Computed values

Stillinger-Weber (force field) predicts that Cd2Zn3S3Te2 in R3m, No. 160 has a G_H of 33.15 GPa, a Hill-averaged Young's modulus of 87.39 GPa, a stiffness matrix element C11 of 140.3 GPa, a stiffness matrix element C12 of 66.00 GPa, a stiffness matrix element C13 of 49.97 GPa and a stiffness matrix element C33 of 115.4 GPa.

r2SCAN gives C40 tungsten disilicide(0001) (8.8-Å-thick slab) a surface energy of 2.05 J/m2.

HSE06@PBE gives anatase-type zirconia(001) (10.8-Å-thick slab) an ionization potential of 7.15 eV.

RPBE predicts that WC-type molybdenum phosphide(11-20) (9.6-Å-thick slab) (remark: doubtful: it includes the strain energy of another functional's geometry) has a surface energy of 2.21 J/m2.

r2SCAN+D3(BJ) predicts that substitutional chlorine on the sulfur site (next to 3 Hf) in Hf2ZrS2Se4 in P3m1, No. 156 (doped with 12.5% chlorine) (remark: doubtful) has a net spin magnetization integrated over the cell of 0.160 μB and a largest local magnetic moment (spin contribution) of 0.038 μB.

PBEsol gives the (111) face of cubic diamond (carbon) (H-terminated 4.1 Å slab) a slab thickness between the outermost non-H nuclei of 2.523 Å and a minimum interatomic distance excluding H atoms of 1.531 Å.

HSE06@PBE gives the (11-20) face of potassium yttrium sulfide KYS2 in R-3m, No. 166 (8.1-Å-thick slab) a calculated bandgap of 3.66 eV. As measured, KYS2 (R-3m) has a band gap of 4.01 eV (doped, band edge in photoluminescence excitation).

r2SCAN gives SnSi4C2Ge3(010) in Cm, No. 8 (3.6-Å-thick slab) an electron affinity (EA) of 4.01 eV.